With DFT (PBE), we obtain for a thin (010)-oriented layer of Al₂Ti (roughly 12 Å in thickness, outermost Al sites occupied by Si) a work function φ of 3.66 eV.

With DFT-LDA, we obtain for the tetragonal strontium diazenide (110) surface (I4/mmm, #139) (13.6 Å slab) a work function φ of 1.54 eV.

With DFT (PBE), we obtain for a thin (010)-oriented layer of titanium monosilicide (roughly 7 Å in thickness, outermost Si sites occupied by C) a work function φ of 2.91 eV.

With DFT (PBE), we obtain for La substituting for Sr in a sheet of Sr2CuO2I2 (12.5% La) a work function φ of 5.37 eV.

Calculations on the (100) surface of WTiO4 (I-4m2) (7.8 Å film) with DFT-LDA yield a work function φ of 4.19 eV.

With r2SCAN meta-GGA, we obtain for the (11-20) surface of HfZrCO (R3m) (8.1 Å film) a work function φ of 3.21 eV.

Calculations on the orthorhombic Sn₈AuPt (010) surface (C222, #21) (11.8 Å slab) with DFT (PBE) yield a work function φ of 4.03 eV.

With DFT (PBEsol), we obtain for the (11-20) surface of YAuGe (P63mc) (8.8 Å film) a work function φ of 3.92 eV.

Calculations on a (001)-oriented surface of heideite (Ti₂FeS₄) (10.5 Å slab) with DFT (PBE) yield a work function φ of 4.55 eV.

Calculations on the trigonal NiCo₂Si₆ (112̄0) surface (P3̄m1, #164) (5.7 Å slab) with DFT (PBEsol) yield a work function φ of 4.92 eV.

Calculations on a 2D slab of hexagonal niobium diselenide (P6₃/mmc, #194) (number of layers: 2) with SCAN yield a work function φ of 5.69 eV. In the lab, NbSe2 (P63/mmc) shows a work function of 5.9 eV.

Calculations on the (111) surface of Ru (Fm-3m) (11.0 Å film) with DFT-LDA yield a work function φ of 5.30 eV. As measured, Ru (P63/mmc) has a work function of 4.6 eV (metallic Ru on electrode surface).